formula	space group	theory	remark	result	observed
Ni4DyP2	P4_2/mnm	DFT (r2SCAN)	-	average Bader charge of Dy 1.63 e; average Bader charge of Ni 0.00 e; average Bader charge of P -0.81 e	-
Ti3ZrC2S2	P3m1	DFT (r2SCAN)	-	small-sphere absorption in water over the 400–700 nm range 19 μm²/μm³; small-sphere absorption in water over the 700–1350 nm range 6.4 μm²/μm³	-
ZrSiAs2	Pm	DFT (r2SCAN)	-	average Bader charge of Zr 1.69 e; average Bader charge of Si 0.48 e; average Bader charge of As -1.08 e	-
magnesium gallium selenide	I-42m	hybrid DFT (HSE06)	-	calculated minimum direct band gap 2.21 eV; calculated electronic band gap Eg with SOC included 2.08 eV; calculated direct band gap with SOC 2.08 eV	MgGa2Se4 (defect chalcopyrite-like, tetragonal, I-4): band gap = 2.96 eV (powder, 300 K, UV-Vis-NIR diffuse reflectance)
C7H20Cl3CoN4O5	Pc	r2SCAN+rVV10	-	nearest-neighbour H–O distance 0.97 angstrom; nearest-neighbour N–H distance 1.02 angstrom; nearest-neighbour H–C distance 1.09 angstrom; nearest-neighbour O–Cl distance 1.44 angstrom; nearest-neighbour N–Co distance 1.96 angstrom; nearest-neighbour Co–Cl distance 2.26 angstrom	-
AgCu2Sc3	P4/mmm	DFT (r2SCAN)	-	reflectance dip wavelength 480 nm; reflectance at the local minimum of the reflection spectrum 29 %	-
Zr2FeZn3	R-3m	DFT (r2SCAN)	-	interband imaginary permittivity ε″ at 3 eV 12; interband imaginary permittivity ε″ at 5 eV 7.0	-
V2WRu5	Pbam	DFT (r2SCAN)	-	nearest-neighbour W–Ru distance 2.47 angstrom; nearest-neighbour V–Ru distance 2.49 angstrom	-
Al3CuGd3Ge2	P-62m	DFT (r2SCAN)	-	number of 5d electrons per gadolinium atom in filled states 2.3; centre of gravity of the occupied Gd 5d states with respect to the Fermi energy -2.55 eV; number of 4f electrons per gadolinium atom in filled states 7.0; centre of gravity of the occupied Gd 4f states with respect to the Fermi energy -5.29 eV; number of 3d electrons per copper atom in filled states 9.7; centre of gravity of the occupied Cu 3d states with respect to the Fermi energy -3.77 eV	-
K3Na2LiTeO6	Cc	DFT (r2SCAN)	-	K/G 1.85; longitudinal wave velocity 5.44 km s⁻¹; shear wave velocity 3.05 km s⁻¹; vm 3.39 km s⁻¹; Debye temperature 417 K; κ_min 1.1 W m-1 K-1	-
vanadium diphosphide	C2/m	DFT (r2SCAN)	-	principal component of the electric field gradient at the vanadium site 2.89 ×10²¹ V/m²; ηQ(V) 0.72; magnitude of the V quadrupole coupling constant 3.63 MHz; maximum vanadium nuclear quadrupole resonance (NQR) frequency 0.735 MHz	-
Ba4Nb4O11	P4/mmm	DFT (r2SCAN)	-	CIE L* 61; a* coordinate in CIELAB color space 17; colour coordinate b* 27; C*ab 32	-
Sb2S3	P21/m	r2SCAN+rVV10 shifted to the HSE06 gap	-	calculated E_onset − Eg 0.09 eV; lowest photon energy with direct absorption coefficient α_dir ≥ 10 μm⁻¹ 1.92 eV; photovoltaic efficiency limit of a 0.5 μm film from direct optical transitions 28.9 %	-
SrCa2Ni2	C2/c	DFT (r2SCAN)	-	N_4d(EF) of Sr in states/(eV·Sr atom) 0.47; N_3d(EF) of Ca in states/(eV·Ca atom) 0.39; N_3d(EF) of Ni in states/(eV·Ni atom) 0.72	-
MnMg2LaH8	P-3m1	r2SCAN shifted to the HSE06 gap	-	calculated E_onset − Eg 0.69 eV; lowest photon energy with direct absorption coefficient α_dir ≥ 10 μm⁻¹ 2.97 eV; 589 nm absorption coefficient due to k-conserving transitions 0.00 per μm; photovoltaic efficiency limit of a 0.5 μm film from direct optical transitions 6.1 %	-
Sn3La7C2	Cmmm	DFT (r2SCAN)	-	plasma frequency ωp 1.91 eV; rms electron group velocity at EF 2.61 ×10⁵ m/s; resistivity–mean free path product (ρλ) 39.0 ×10⁻¹⁶ Ω m²; min. plasma freq. 1.85 eV; largest principal value of ωp 1.99 eV; ρλ product along the best axis 35.4 ×10⁻¹⁶ Ω m²	-
TaVMoRu	P4mm	DFT (r2SCAN)	-	plasma frequency ωp 4.06 eV; rms electron group velocity at EF 5.21 ×10⁵ m/s; resistivity–mean free path product (ρλ) 16.9 ×10⁻¹⁶ Ω m²; min. plasma freq. 3.90 eV; largest principal value of ωp 4.14 eV; ρλ product along the best axis 16.9 ×10⁻¹⁶ Ω m²	-
MnDyCsBr6	P312	hybrid DFT (HSE06)	4f levels left out	calculated energy gap 4.86 eV	-
LiK3Cs4Br8	R-3m	r2SCAN + SOC	-	valence-band spin splitting 0.00 meV; linear-in-k valence-band spin-splitting parameter 0.00 eV Å; CB spin splitting 0.00 meV; CB spin-splitting coefficient α 0.00 eV Å	-
C5H6CdCl3N3O2	C2/c	r2SCAN+rVV10	-	electron effective mass 8.10 m_e	-
MoV2	Fmmm	DFT (r2SCAN)	-	magnitude of the Mo quadrupole coupling constant 1.37 MHz; maximum molybdenum nuclear quadrupole resonance (NQR) frequency 0.408 MHz	-
Pt6Ni3V	P2_1/m	DFT (r2SCAN)	-	ΔHf -0.26 eV per atom	-
AlZn2Ag9	P4/mmm	DFT (r2SCAN)	-	unscreened Drude plasma energy 7.82 eV; lowest unscreened intraband plasma energy over electric-field directions 7.58 eV; quasi-static Q_LSPR (−ε1/ε2) at 633 nm 2.1; percentage of solar radiation absorbed by an opaque slab 15 %; visible light transmittance of a 10 nm film 37 %; bandwidth of hyperbolic dispersion 0.00 eV	-
GdCl4	C2/m	r2SCAN+rVV10 shifted to the HSE06 gap	-	lowest photon energy with direct absorption coefficient α_dir ≥ 1 μm⁻¹ 4.77 eV; calculated E_onset − Eg 0.09 eV; lowest photon energy with direct absorption coefficient α_dir ≥ 10 μm⁻¹ 5.86 eV; 589 nm absorption coefficient due to k-conserving transitions 0.00 per μm; photovoltaic efficiency limit of a 0.5 μm film from direct optical transitions 0.0 %	-